Ge2SbAlTe5 (space group P3m1), Bi_Te defect (next to 6 Ge), 1 in 20 | revTPSS (remark: doubtful: it includes the strain energy of another functional's geometry) | substitution energy: 0.98 eV
CdMg5 (space group C2/m), V_Cd× defect, 36-atom cell, Mg-rich | PET-OMat-S (machine-learned potential) | formation energy: 0.81 eV
MoWS4 (space group Pm) | LDA (remark: doubtful: it includes the strain energy of another functional's geometry) | formation energy: -1.05 eV per atom
rock-salt PbSe (space group Fm-3m), (001) surface, 9.2 Å film | SevenNet-0 (machine-learned potential) | surface energy: 0.18 J/m²
Ti2ZrPb3O9 (space group Pmm2), V_Pb× defect (site 1 of 2), 30-atom cell, from the pure elements | MACE-MPA-0+D3(BJ) (machine-learned potential) | formation energy: 3.94 eV
Hf2P2S (space group P-3m1) | PBE | formation energy: -0.82 eV per atom
FeGa3 (iron trigallide) (space group P4_2/mnm) | PET-OMat-S+D3(BJ) (machine-learned potential) | volume: 15.6 Å³ per atom; vs experiment: volume 16.12 Å³/atom (diffraction)
SnGeSe4 (space group P2/m), P substituting for Se (next to 2 Ge and 1 Sn), 1 in 16 | r2SCAN | density of states within about 0.4 eV of the Fermi level: 0.361 states/eV per atom
Si6Ge5Sn (space group P3m1), V_Si× defect (site 4 of 6), 36-atom cell | PBE (remark: doubtful: the moment doesn't fit the electron count, so bands are partly filled on this k-mesh) | net spin moment of the cell: 0.667 μB | largest spin moment on one atom: 0.040 μB
Hg2MgSTe2(11-20) surface (space group P3m1), 8.9 Å film | PBEsol+D3(BJ) | ionization energy: 5.43 eV
Au (space group Fm-3m) | PBEsol | lattice constant a: 4.080 Å | density: 19.26 g/cm³ | mean distance to the nearest neighbour: 2.885 Å | mean distance from Au to its 12 nearest neighbours: 2.885 Å; vs experiment: a = 4.08 Å (fcc), density 19.32 g/cm³ (fcc, 273 K)
GaCuAsBr(11-20) surface (space group R3m), 6.1 Å film | PET-MAD-S 1.6 (machine-learned potential) | surface energy: 0.45 J/m²
rutile germanium(IV) oxide (space group P4_2/mnm) | PET-OMat-S (machine-learned potential) | volume: 9.8 Å³ per atom; vs experiment: volume 9.23 Å³/atom (diffraction)
InBP2 (space group P-4m2), Sn_In defect, 1 in 8 | PBE | lattice constant a: 3.594 Å | mean distance from the doped site to its 4 nearest neighbours: 2.520 Å | change in volume per atom: 0.100 %
Mg2SiO4 (dimagnesium silicate) (space group P-3m1), N_O defect (site 2 of 2), 3.12% N | PBEsol | lattice constant a: 5.955 Å | lattice constant c: 4.804 Å | mean distance from the doped site to its nearest neighbour: 1.737 Å | change in volume per atom: 0.448 %
ScInGa2O6 (space group P-3m1), (10-10) surface, 11.5 Å film | PBE+rVV10L (remark: doubtful: it includes the strain energy of another functional's geometry) | surface energy: 1.07 J/m²
MgHg2SeTe2(100) surface (space group I-4m2), 9.2 Å film | PBE | surface energy: 0.17 J/m²
AlIn2P3(010) surface (space group Cc), 6.1 Å film | LDA (remark: doubtful: it includes the strain energy of another functional's geometry) | surface energy: 0.99 J/m²
MnCdBr3Cl, 2D slab | PBEsol | electron affinity: 4.39 eV
InSbSe2Te, 2D slab | r2SCAN (remark: doubtful) | electron affinity: 4.66 eV
C2Si (space group P3m1), (11-20) surface, 4.4 Å film | PBEsol | work function: 4.95 eV
VMgAsO6 (space group Cm) | PBEsol (remark: doubtful: the cell and its end members may not have kept one structure) | energy of mixing from MgV2O6 and MgAs2O6 in the C2/m structure: -16.92 meV/atom
MoW3O12 (space group P4/mmm) | PBE (remark: doubtful: it includes the strain energy of another functional's geometry) | formation energy: -2.15 eV per atom
Ti2ZrO (space group Cmmm) | PET-OMAD-S (machine-learned potential) | volume: 14.4 Å³ per atom